Computed values

HfSSe (space group P2/m)
functional: GLLB-SC
theoretical E_g^dir: 1.367 eV

HfCu (space group Pm-3m)
functional: MACE-MPA-0 (machine-learned potential)
atomic volume: 16.9 Å^3/atom

Cs2LaV2O7 (space group P-1)
functional: PBE+U
a-axis lattice constant: 5.606 Å
b lattice parameter: 5.636 Å
c: 12.47 Å

W2TeO9 (space group Cmmm)
functional: DFT (PBE)
theoretical E_g: 0.61 eV

Ga2AlPAs2 (space group Pm)
functional: DFT (PBE)
remark: doubtful
electron effective mass m*: 0.18 m0

AlGa3N3As (space group Cm)
functional: DFT (PBE)
theoretical E_g: 0.00 eV

WS2 (tungsten disulphide), sheet, uniaxial strain of +2% in the sheet plane, transverse to the shortest primitive vector, no Poisson relaxation
functional: r2SCAN meta-GGA
E(ε) − E(0): 5.221 meV/atom
uniaxial stress (tension positive): 2.937 N/m

fcc copper, pressure: 2.5 GPa
functional: MEAM (force field)
atomic volume: 11.6 Å^3/atom
experimental value: Cu (Fm-3m) at ambient pressure: volume 11.81 Å³/atom (diffraction)

CdZnTe2 (space group Cm)
functional: PBE0@PBE
theoretical E_g^dir: 2.286 eV

Mg10Al3Sn (space group Cm)
functional: PET-MAD-S 1.6 (machine-learned potential)
remark: without LO-TO splitting
highest-frequency Γ mode without LO–TO splitting: 317 1/cm

ordered Hf0.5Ti0.5Se2 (space group P-4m2)
functional: MACE-MPA-0 (machine-learned potential)
atomic volume: 22.8 Å^3/atom

HfTi2V3N6 (space group C2/m), +1% [001] uniaxial strain
functional: r2SCAN meta-GGA
atomic volume: 9.5 Å^3/atom

zinc-blende cuprous chloride (space group F-43m)
functional: PBE+U
electron effective mass m*: 0.31 m0
experimental value: electron mass 0.415 m_e (γ)

ZrW2MoN4 (space group P3m1), +3% [11-20] uniaxial strain
functional: PET-OMAD-S (machine-learned potential)
atomic volume: 10.5 Å^3/atom

VMn2 (space group P6_3/mmc)
functional: SevenNet-l3i5 (machine-learned potential)
lowest Γ-point phonon frequency excluding acoustic modes (imaginary reported as negative): 99.64 1/cm

CrAl3 (space group Pm-3m), on the lattice of CrIr3
functional: MACE-MPA-0 (machine-learned potential)
lowest Γ-point phonon frequency excluding acoustic modes (imaginary reported as negative): 191.1 1/cm